Calculated properties

Q: What does revPBE give for monoclinic Cu1 Mn1 O2 in No. 12?
A: The bulk modulus is 87 GPa.
Measurements on it find a bulk modulus of 116 GPa (monoclinic distorted delafossite, powder, synchrotron XRD in diamond anvil cell).

Task: estimate the revPBE+D3 result for MgCr2O4 in Cmcm.
Answer: bulk modulus 191 GPa
In experiments on it, the bulk modulus is 185.4 GPa (with its pressure derivative fixed at 4, by x-ray diffraction under pressure).